KLa5C2Cl10 (P21/c): calculated and measured properties

### Volume
| source | value | notes |
|---|---|---|
| r²SCAN+rVV10 | 26.36 Å³/atom | calculated |
| lab | 26.64 Å³/atom | diffraction |